According to r2SCAN, Sc3Ni2Zn9 (Immm) has a compression modulus of 101 GPa.
At the r2SCAN level, Li2ThN2 (P-3) (no spin) shows a volume per atom of 13 Å³ per atom. In the lab, Li2ThN2 (P-3) shows a volume of 13.11 Å³/atom (diffraction).
At the r²SCAN+rVV10 level, thiogallate-type CdAl2Se4 shows a crystal density of 4.48 g cm⁻³, a signed distance to the hull of all other phases (positive above) of -21 meV/atom and an atomization energy per atom of 3.76 eV atom⁻¹. Measurements on it find a density of 4.54 g/cm³ (tetragonal, chalcopyrite type, calculated from X-ray cell).
According to phonons at Γ and the response to a field (r²SCAN), MgZn4Te5 (P3m1) has an εs (AMSET input) of 9.7 and an effective POP energy of 26 meV.